Calculated properties

| compound | space group | system | functional | volume [Å³/atom] | measured |
|---|---|---|---|---|---|
| tetragonal Cu4Nb | I4/m | - | HSE06 hybrid DFT | 13.1 | - |
| trigonal AlGaP2 | P3m1 | +2% axial strain in the [11-20] direction | MACE-MPA-0 (machine-learned potential) | 21.1 | - |
| rhombohedral BY | R-3m | - | HSE03 | 17.2 | - |
| trigonal AsCuS | P-3m1 | - | r2SCAN meta-GGA | 19.2 | AsCuS (Pnma): volume 19.37 Å³/atom (diffraction) |
| AgSbSe3 | Cmcm | - | r2SCAN meta-GGA | 25.2 | - |
| tetragonal AsB2P | P-4m2 | - | PET-OMat-S (machine-learned potential) | 12.8 | - |
| In4LiI5 | R-3m | - | BEEF-vdW | 42.0 | - |
| CaRhSn | P4/nmm | - | r2SCAN+D3(BJ)-ATM | 22.9 | - |